DFT-HSE06 run on S4 Sb1 Ta1, atomically thin sheet (remark: doubtful: so small a gap may close between the k-points) finished: calculated energy gap = 0.08 eV
PBE+D3(BJ) run on ordered InTe0.5Se0.5 (R3m, no. 160), atomically thin sheet, 1 layer finished: CBM effective mass = 0.17 m_0
PET-OMat-S (machine-learned potential) run on Ni3Pb2S2 (R-3m), neutral Pb vacancy (8-fold site), 28-atom cell, from the pure elements finished: formation energy = 1.25 eV
DFT-PBEsol run on coesite (silicon dioxide) (C2/c, no. 15), B_Si defect (site 2 of 2), 1 in 8 finished: unit-cell parameter a = 7.093 Å, length of lattice vector b = 12.31 Å, c = 7.084 Å, average nearest-neighbor distance at the 4-coordinate dopant site = 1.460 Å, volumetric strain based on volume per atom = -3.386 %
PET-MAD-S 1.6 (machine-learned potential) run on hcp platinum (P63/mmc, no. 194) finished: volume = 15.5 Å³/atom [experiment: Pt (Fm-3m): volume 15.08 Å³/atom (diffraction)]
DFT-PBEsol run on caesium dichloroiodide (R-3m, no. 166), (11-20) slab, 15.0 Å film finished: conduction band minimum below the vacuum level = 3.60 eV
DFT-r2SCAN run on C1 F1 O3 Rb1 Sr1 (P-6m2, no. 187), (11-20) slab, 10.5 Å film finished: conduction band minimum below the vacuum level = 1.23 eV
DFT-HSE06 run on Pt1 S2 Se2 Sn1 (Pm, no. 6), atomically thin sheet, 2 layers finished: calculated energy gap = 1.58 eV
DFT-PBEsol run on GeSiCSn (P3m1), (11-20) surface, 3.7 Å film finished: conduction band minimum below the vacuum level = 4.10 eV
PET-OMat-S (machine-learned potential) run on Al1 Si2 Sn1 Y2 (C2/m, no. 12), (0 1 0) slab, 4.2 Å film finished: specific surface energy = 0.94 J/m²
DFT-PBEsol run on Ca1 Cd2 Sb2 (P-3m1, no. 164), (10-11) slab, 7.1 Å film finished: mean NN distance = 2.843 Å, slab thickness between the outermost nuclei = 7.108 Å, closest atom–atom distance = 2.750 Å
DFT-PBE run on Ni1 Pd1 Si2 (P21/m, no. 11), (0 1 0) slab, 5.1 Å film finished: specific surface energy = 1.43 J/m²
DFT-PBEsol run on Al1 As5 Ga2 In2 (R3m, no. 160), (11-20) slab, 8.3 Å film finished: mean NN distance = 2.475 Å, slab thickness between the outermost nuclei = 7.087 Å, closest atom–atom distance = 2.425 Å
PBE0@PBE run on rock-salt rubidium bromide, (1 1 0) slab, 4.8 Å film finished: calculated energy gap = 5.92 eV [experiment: bulk RbBr (rocksalt, Fm-3m): band gap 7.4 eV]
SevenNet-0 (machine-learned potential) run on CdZnO2 (Pmc21) finished: volume = 14.6 Å³/atom
DFT-r2SCAN run on Co1 P1 W1 (Pnma, no. 62), (0 1 0) slab, 3.8 Å film (remark: doubtful: it includes the strain energy of another functional's geometry) finished: specific surface energy = 2.43 J/m²
DFT-r2SCAN run on Ag1 Au2, (0001)-oriented film, about 14 Å thick ({111} on the underlying cubic axes) finished: density of electronic states g(E) within roughly 0.2 eV on either side of the Fermi level = 0.256 states/eV per atom
PBE0@PBE run on W3MoS7Se (P3m1), neutral Se vacancy, 48-atom cell finished: calculated widest DOS gap near the Fermi level EF = 1.403 eV, calculated HOMO-LUMO energy gap ΔEHL = 1.403 eV
optB86b-vdW run on Mo1 S2 Se2 W1 (P3m1, no. 156), neutral S_Mo defect, 24-atom cell (remark: doubtful: the moment doesn't fit the electron count, so bands are partly filled on this k-mesh) finished: total magnetization of the cell = 0.555 μ_B, largest local magnetic moment (spin contribution) = 0.076 μ_B
DFT-PBE run on C1 Ge1 Si2 (P3m1, no. 156), (11-20) slab, 3.5 Å film finished: ionization potential (IP) = 4.52 eV
DFT-PBE run on C5 Nb3 W3 (Cm, no. 8) finished: unit-cell parameter a = 5.411 Å, length of lattice vector b = 9.429 Å, c = 5.388 Å, conventional-cell β = 110.0 °
DFT-PBEsol run on NiAs-type nickel bismuthide finished: volume = 18.9 Å³/atom
SevenNet-l3i5 (machine-learned potential) run on WMo2 (C2/m) finished: ΔHf = -0.04 eV per atom
PBE+D3(BJ) run on ordered Sn0.75Ge0.25O2 (Cmmm, no. 65), neutral H_i defect, 24-atom cell, from the pure elements (remark: doubtful: it includes the strain energy of another functional's geometry) finished: formation energy = 0.31 eV